Calculated properties

CsRbK₂Au₂Sb₂ (Pm)
functional: PBEsol
remark: doubtful
low-frequency dielectric constant: 13.6

rhombohedral sulfur (R-3), external pressure of 1 GPa
functional: SevenNet-l3i5+D3(BJ) (machine-learned potential)
remark: doubtful: it relaxed to a cell whose proportions differ from the given one's by over 8%
lowest ω_opt(Γ) (< 0 if imaginary): 66.49 cm⁻¹

CaCoRuGe2 (I-4m2)
functional: optB86b-vdW
density of states within about 0.2 eV of the Fermi energy: 0.592 states/eV per atom

δ-tungsten mononitride (P-6m2), +2% biaxial strain in (10-10), no Poisson relaxation
functional: PBEsol
lowest ω_opt(Γ) (< 0 if imaginary): 414.7 cm⁻¹

PbSn₃Te₄ (Cmmm)
functional: r2SCAN
volume per atom: 33.0 Å3/atom

Ti₂Ni (I4/mmm), +2.4% equibiaxial strain in (001)
functional: HISS
density of states within about 0.2 eV of the Fermi energy: 0.493 states/eV per atom
average Fermi velocity: 5.254 10⁵ m/s
energy difference ΔE with respect to the unstrained lattice: 9.183 meV per atom
mean in-plane stress (negative in compression): 4.675 GPa

EuPtAgGe₂ (I-4m2)
functional: r2SCAN
remark: not the ground state
incompressibility: 94 GPa

V₂Al (I4/mmm)
functional: r2SCAN
density of states within about 0.2 eV of the Fermi energy: 0.838 states/eV per atom
average Fermi velocity: 2.988 10⁵ m/s
Hill-averaged shear modulus GH: 97.58 GPa
isotropic Young's modulus in the Voigt–Reuss–Hill (VRH) scheme: 243.6 GPa
stiffness matrix element C11: 253.8 GPa
stiffness matrix element C12: 143.1 GPa

Pd₂AgSn₂ (P-3m1)
functional: WC
calculated bandgap energy: 0.00 eV

NbCoMo₄ (Cmm2), +1.6% equibiaxial strain in (001)
functional: r2SCAN
density of states within about 0.2 eV of the Fermi energy: 0.737 states/eV per atom
energy difference ΔE with respect to the unstrained lattice: 9.179 meV per atom
mean in-plane stress (negative in compression): 5.800 GPa

L10 MnNi (P4/mmm)
functional: HSE06
remark: without LO-TO splitting
highest optical phonon frequency at Γ: 256 cm⁻¹

Rb₃InI₄ (Cmmm)
functional: PET-OMat-S (machine-learned potential)
incompressibility: 11 GPa

InAl₂N₃ (P3m1), uniaxial [0001] strain of -2%
functional: r2SCAN
lowest ω_opt(Γ) (< 0 if imaginary): 111.3 cm⁻¹
mean phonon thermal conductivity κph at a temperature of 300 K: 81.64 W m-1 K-1
κL perpendicular to c at 300 K: 101.8 W m-1 K-1
κL along the c axis at 300 K: 41.27 W m-1 K-1
mean phonon thermal conductivity κph at 300 K, excluding phonon-isotope scattering: 82.15 W m-1 K-1

FeCuN (P4/nmm)
functional: HSE06
remark: doubtful
stiffness matrix element C44: 50.01 GPa
Poisson's ratio (Hill): 0.302
aggregate compressional wave velocity VP: 5.872 km/s
isotropic aggregate VS: 3.129 km/s
Debye temperature derived from elastic moduli: 470.1 K

Zn₂Cd₃SSe₄ (Imm2)
functional: HSE06
calculated smallest direct gap: 1.830 eV

wurtzite cadmium sulphide, uniaxial [1-100] strain of +0.5%
functional: PBEsol
volume per atom: 24.9 Å3/atom
measured: unstrained CdS (P63mc): volume = 25.12 Å³/atom (diffraction)